Re$_{2}$AuPdN$_{4}$ in Pmmm was studied in r²SCAN, where its mean atomic volume equals 14.3 A^3/atom.

L12 Ag3Au in Pm-3m was studied in r²SCAN, where its volumetric mass density equals 12.46 g cm⁻³, its signed distance to the hull of all other phases (positive above) equals -4 meV atom⁻¹, its cohesion energy equals 3.06 eV atom⁻¹ and its DOS at the Fermi level equals 0.25 per eV per atom.

Within r2SCAN+U, WIrCrO$_{6}$ in P4$_{2}$nm is found to have a maximum on-site magnetic moment of 2.38 μB, a magnetic polarization J of 0.00 T and an energy advantage of parallel spin alignment over the best alternative arrangement of -7 meV per magnetic atom.

Within band alignment in G0W0 (on r2SCAN's bands), the (110) surface plane of InAsO$_{4}$ (indium orthoarsenate) in Pnma is found to have a quasiparticle ionisation energy (IE) from G_0W_0 of 9.82 eV and a depth of the G0W0 conduction band minimum below the vacuum level at the most stable surface of 4.95 eV.

Within HSE06, Ti$_{3}$MnO$_{8}$ in P-4m2 is found to have a calculated E$_{g}$ of 1.59 eV.

In$_{3}$Ir$_{2}$RuLa$_{3}$ in P-62m was studied in r²SCAN, where its signed distance to the hull of all other phases (positive above) equals 23 meV atom⁻¹ and its DOS at the Fermi level equals 0.81 per eV per atom.

AlNiLiI$_{6}$ in R3 was studied in HSE06, where its calculated direct gap E$_{g}$^dir equals 3.06 eV and its calculated band gap including spin-orbit coupling equals 2.57 eV.

ordered Cd$_{0.25}$Zn$_{0.75}$Se in I-42m was studied in HSE06, where its calculated direct gap E$_{g}$^dir equals 2.16 eV and its calculated band gap including spin-orbit coupling equals 2.02 eV. Experimentally, Cd0.25Zn0.75Se (alloy, F-43m) has a band gap of 2.46 eV (film, 15 K, photoluminescence).

ordered Sn$_{0.1}$Si$_{0.9}$(20-1) surface in Cc was studied in r²SCAN (remark: may be polar), where its γ$_{surf}$ equals 1.41 J/m^2.

ZrSiBi in I4/mmm was studied in r2SCAN+rVV10, where its volumetric mass density equals 8.48 g cm⁻³, its signed distance to the hull of all other phases (positive above) equals 211 meV atom⁻¹, its cohesion energy equals 4.91 eV atom⁻¹ and its DOS at the Fermi level equals 0.40 per eV per atom.

Within r²SCAN, TbRhAl2 in Cmcm, No. 63 is found to have a formation energy from the elements of -0.89 eV atom⁻¹.

Al$_{3}$Ni$_{4}$Si in P2$_{1}$ was studied in r²SCAN, where its formation energy from the elements equals -0.62 eV atom⁻¹.

Within r2SCAN+rVV10, GaInTe$_{3}$ in Cc is found to have a net magnetization of 0.00 μB/atom.

Within r²SCAN, LuHf2(CN2)N3 in C2/m is found to have a B$_{0}$ of 98 GPa.

Ni$_{2}$Co(20-21) surface in P6$_{3}$/mmc was studied in r²SCAN, where its γ$_{surf}$ equals 2.36 J/m^2.

Within r2SCAN+U, NiCeLa$_{2}$O$_{6}$ in P4/mmm is found to have a mean atomic volume of 14.2 A^3/atom.